- rhombohedral Al3V3N8 (R3, no. 146), N-site C (next to 3 Al), doped with 6.25% carbon: revTPSS calculated widest gap near the Fermi level 0.532 eV, calculated gap between filled and empty levels 0.000 eV
- hexagonal FeSe (P63mc, no. 186), (10-10) surface plane, 13.5 Å thick layer: GGA-PBE (remark: not the ground state) mean distance to the nearest neighbour 2.375 Å, distance between the film's outermost nuclei 11.17 Å, shortest distance between two atoms 2.340 Å
- monoclinic NiCu (C2/m, no. 12), (0 0 1) surface plane, 12.6 Å thick layer: DFT-LDA density of states within about 0.2 eV of the Fermi level 1.153 states/eV per atom
- monoclinic ZrPtS2Se2 (Pm, no. 6), two-dimensional crystal, 1 layer thick: PBE0@PBE (remark: doubtful) ionization energy 6.46 eV
- PdNiSi2 (Pmn21), (100) surface, 10.1 Å film: GGA-PBE surface energy 1.47 J/m²
- cubic Rb2Se, (1 1 0) surface plane, 11.5 Å thick layer: r2SCAN meta-GGA electron affinity 1.43 eV
- rhombohedral B2CSe (R3m, no. 160), two-dimensional crystal, 1 layer thick: PET-OMAD-S (machine-learned potential) (remark: doubtful: it includes the strain energy of another functional's geometry) formation energy 0.21 eV per atom
- LiNbS3 (R-3): SevenNet-l3i5 (machine-learned potential) lowest optical phonon at the zone centre (negative if imaginary) 75.95 cm⁻¹
- rhombohedral Mg2AsI (R3m, no. 160): GGA-PBEsol volume 31.2 Å³ per atom
- trigonal ordered W0.25Mo0.75Se0.5Te1.5 (P3m1, no. 156), neutral Te vacancy defect (site 3 of 6), 36-site supercell, all Δμ = 0 relative to the elemental phases: PET-MAD-S 1.6 (machine-learned potential) (remark: doubtful: it includes the strain energy of another functional's geometry) formation energy 2.30 eV
- monoclinic InGaScAlO6 (Cm, no. 8): GGA-PBEsol mean electronic relative permittivity 3.963, long-wavelength refractive index (mean over directions) 1.991
- m-Li2ZrO3, (0 1 0) surface plane, 4.5 Å thick layer: GGA-PBE surface energy 2.55 J/m²
- trigonal ScGe2SbTe5 (P3m1, no. 156), Ge-site Al (site 1 of 2), 1-in-8 replacement: HSE06 hybrid DFT calculated widest gap near the Fermi level 0.310 eV, calculated gap between filled and empty levels 0.037 eV, largest spin moment on one atom 0.189 μB
- hexagonal ordered Hf0.5Zr0.5C (P-6m2, no. 187), (11-20) surface plane, 6.7 Å thick layer: GGA-PBEsol mean distance to the nearest neighbour 2.072 Å, distance between the film's outermost nuclei 4.957 Å, shortest distance between two atoms 1.540 Å
- cubic perovskite YAlO3: GGA-PBE volume 10.2 Å³ per atom; vs expt.: YAlO3 (P63/mmc): volume = 12.34 Å³/atom (diffraction)
- tetragonal Sr4NbSnTi2O12 (I4/mmm, no. 139): MACE-MPA-0 (machine-learned potential) bulk modulus 160 GPa